{"compound": "YAuOS", "space_group": "Cmme", "method": "hybrid DFT (HSE06)", "V/N [A^3/atom]": 17.7}
{"compound": "Ta5V", "space_group": "P4/mmm", "method": "rev-vdW-DF2", "V/N [A^3/atom]": 17.2}
{"compound": "MgSc2Au", "space_group": "P4/mmm", "method": "hybrid DFT (HSE06)", "V/N [A^3/atom]": 21.2}
{"compound": "ordered Mg0.25Hg0.75S0.75Te0.25", "space_group": "Pmn21", "method": "DFT (r2SCAN)", "V/N [A^3/atom]": 27.4}
{"compound": "KHO", "space_group": "Cmc21", "method": "DFT (r2SCAN)", "V/N [A^3/atom]": 13.6, "measured": "KHO (P21/c): volume 14.04 Å³/atom (diffraction)"}
{"compound": "Zr3Nb2MoN6", "space_group": "P3m1", "method": "AM05", "V/N [A^3/atom]": 10.9}
{"compound": "Ca2PdAu", "space_group": "Immm", "method": "MACE-MPA-0 (machine-learned potential)", "V/N [A^3/atom]": 23.1}
{"compound": "MgPt5", "space_group": "Cmmm", "method": "PET-OMAD-S (machine-learned potential)", "V/N [A^3/atom]": 15.0}
{"compound": "NaYO2", "space_group": "P63/mmc", "method": "r²SCAN+SOC", "V/N [A^3/atom]": 14.0, "measured": "NaYO2 (C2/c): volume 13.62 Å³/atom (diffraction)"}
{"compound": "FrCsAgGaF6", "space_group": "F-43m", "method": "DFT (PBEsol)", "V/N [A^3/atom]": 17.1}
{"compound": "Zr3SiO", "space_group": "Cmcm", "method": "OFR2", "V/N [A^3/atom]": 16.2}
{"compound": "α-lithium iodate", "system": "external pressure of 2.5 GPa", "method": "AM05", "V/N [A^3/atom]": 12.4, "measured": "LiIO3 (P63) at ambient pressure: volume 13.44 Å³/atom (diffraction)"}
{"compound": "ScLaPt2Al2", "space_group": "P-3m1", "system": "external pressure of 4 GPa", "method": "r²SCAN+SOC", "V/N [A^3/atom]": 19.5}
{"compound": "ZrPd3B", "space_group": "Pm-3m", "method": "hybrid DFT (HSE06)", "V/N [A^3/atom]": 14.9}
{"compound": "BeMg3SeS3", "space_group": "Cm", "method": "DFT (r2SCAN)", "V/N [A^3/atom]": 21.3}
{"compound": "GaB2N2P", "space_group": "I-4m2", "system": "-1.5% equibiaxial strain in (110)", "method": "DFT (PBEsol)", "V/N [A^3/atom]": 9.4}
{"compound": "orthorhombic osmium diboride", "system": "external pressure of 1.5 GPa", "method": "PET-OMat-S (machine-learned potential)", "V/N [A^3/atom]": 9.2, "measured": "OsB2 (Pmmn) at ambient pressure: volume 9.18 Å³/atom (diffraction)"}
{"compound": "Zr3Sb2O3", "space_group": "Cmcm", "method": "SevenNet-l3i5 (machine-learned potential)", "remark": "doubtful: it relaxed to a cell whose proportions differ from the given one's by over 8%", "V/N [A^3/atom]": 23.2}
{"compound": "SrAl2PtPb", "space_group": "Fmm2", "method": "HISS", "V/N [A^3/atom]": 22.7}
{"compound": "Ru2Ga3", "space_group": "I4/mmm", "method": "DFT (PBEsol)", "V/N [A^3/atom]": 13.7}
{"compound": "MgZnO2", "space_group": "P4/nmm", "system": "at 3 GPa", "method": "DFT (PBEsol)", "V/N [A^3/atom]": 9.4}
{"compound": "Nb3Te2", "space_group": "I4/mmm", "method": "HSE06+D3(BJ)", "V/N [A^3/atom]": 20.4}
{"compound": "NbWCN", "space_group": "I41md", "method": "DFT (r2SCAN)", "V/N [A^3/atom]": 10.8}
{"compound": "TiAuSi2", "space_group": "P4/mmm", "method": "DFT (r2SCAN)", "V/N [A^3/atom]": 15.0}
{"compound": "rock-salt ScN", "space_group": "Fm-3m", "method": "DFT (PBEsol)", "V/N [A^3/atom]": 11.2, "measured": "volume 11.39 Å³/atom (diffraction)"}
{"compound": "discandium trisulfide", "space_group": "P21/m", "method": "DFT (r2SCAN)", "V/N [A^3/atom]": 21.8}
{"compound": "ordered In0.25Al0.75P0.5As0.5", "space_group": "Amm2", "system": "[100] axis strained uniaxially by +2.4%", "method": "DFT (PBEsol)", "V/N [A^3/atom]": 23.1}
{"compound": "ordered AlP0.5As0.5", "space_group": "P-4m2", "system": "external pressure of 4 GPa", "method": "DFT (r2SCAN)", "V/N [A^3/atom]": 20.7}
{"compound": "InAl2P2Sb", "space_group": "Cm", "method": "DFT (r2SCAN)", "V/N [A^3/atom]": 24.8}
{"compound": "WZn2Ga", "space_group": "P4/mmm", "method": "PET-OMat-S (machine-learned potential)", "V/N [A^3/atom]": 14.8}
{"compound": "Sc3AuIn2Al3", "space_group": "P-62m", "method": "TM", "V/N [A^3/atom]": 19.5}
{"compound": "Lu2C3N6", "space_group": "R-3c", "system": "[1-100] axis strained uniaxially by +1.6%", "method": "DFT (PBEsol)", "V/N [A^3/atom]": 15.1, "measured": "unstrained Lu2C3N6 (R-3c): volume 15.13 Å³/atom (293 K, diffraction)"}